DFT results

chalcopyrite cadmium silicon arsenide by G0W0 from r2SCAN → computed QP gap at the G0W0 level 1.57 eV; vs experimental value: band gap 1.6 eV
monoclinic Ba₃YO₄ [C2/m, No. 12] by r²SCAN → formation energy -2.9 eV per atom
tetragonal Sr₂TaO₄ [I4/mmm, No. 139] by r2SCAN+rVV10 → cell volume per atom 14 A^3/atom
monoclinic Ni₂VTe₃ [P2₁/m, No. 11] by r²SCAN → formation energy -0.4 eV per atom
hexagonal Hf₃Ru₃GeSb₂ [P6̄2m, No. 189] by r²SCAN → net spin moment 0.0 μ_B/atom
Dy3Cu4Sn4 [Immm], (011) surface by r²SCAN (remark: on (011), C next to Dy, H to Dy and Sn) → energy barrier for CH₄ dissociation from the molecularly adsorbed state (r²SCAN) 1.51 eV, dissociative adsorption barrier of gas-phase CH₄ (r2SCAN) 1.198 eV, r2SCAN dissociative adsorption energy of CH₄ (adjacent fragments) 0.89 eV, r²SCAN transition state energy for dissociative chemisorption of CH₄ 1.20 eV
rhombohedral BiSbTeSe₂ [R3m, No. 160] by rev-vdW-DF2 → energy relative to competing phases 18 meV/atom
monoclinic ZnBe₂Se₃ [Cc, No. 9], start: r²SCAN by GW (G0W0 from r2SCAN) → computed band-gap energy 4.1 eV
α-silicon nitride, point defect Nᵢ by r²SCAN → binding energy of an extra nitrogen atom to the host lattice -4.91 eV, ΔV on adding one N atom 10.8 Å³, net cell magnetic moment change ΔM for one added N atom 1 μ_B
orthorhombic Ca₆Tl₅ [Immm, No. 71] by r2SCAN+rVV10 → density 6.31 g/cm^3, energy relative to competing phases 36 meV/atom, energy of cohesion 2.76 eV per atom, DOS at the Fermi level 0.50 per eV per atom
tetragonal La₅Pd₂Sb [I4/mcm, No. 140] by r²SCAN → cell volume per atom 30 A^3/atom
orthorhombic BaYAgSe₃ [Cmcm, No. 63] by r2SCAN+rVV10 → formation energy -1.8 eV per atom